First-principles data

We ran HSE06 on Rb2PbCd2Se4 [No. 12] (+1% uniaxial strain along [010]) and found that its calculated E_gap is 2.0 eV. When Hf3NbC2N2 [P-6m2] is calculated with SevenNet-l3i5 (machine-learned potential), the ΔH_f is -1.1 eV per atom. We ran r2SCAN+D3(BJ)-ATM on LaAlO3 [No. 74] and found that its calculated minimum direct band gap is 4.298 eV. Experiment gives LaAlO3 (R-3c) a band gap of 5.6 eV (single crystal, optical measurement). When rock salt MgSe (-2% uniaxial strain along [111]) is calculated with PBEsol, the calculated E_gap is 1.6 eV. When unstrained MgSe (zincblende, F-43m) is measured, the band gap is 4.0 eV. When MgZrZn6 [P4/mmm] is calculated with PET-OMat-S (machine-learned potential) (remark: without LO-TO splitting), the ω_max(Γ) is 245 cm^-1. We ran r²SCAN on Pd3RuSi8 [Pm-3m] and found that its ρ is 5.759 g/cm³, its average distance from each atom to its closest neighbor is 2.447 angstrom, its unit-cell parameter a is 5.708 angstrom and its Ru-site bond length averaged over the 8 nearest neighbours is 2.435 angstrom. We ran HSE06 on ZrFeRhGa [No. 216] (-0.75% biaxial strain in the (001) plane) and found that its V/N is 14 Å³ per atom. When ordered Mg0.75Zn0.25O [No. 129] (-2.25% biaxial strain in the (001) plane) is calculated with rigid-ion Morse (force field), the V/N is 9 Å³ per atom.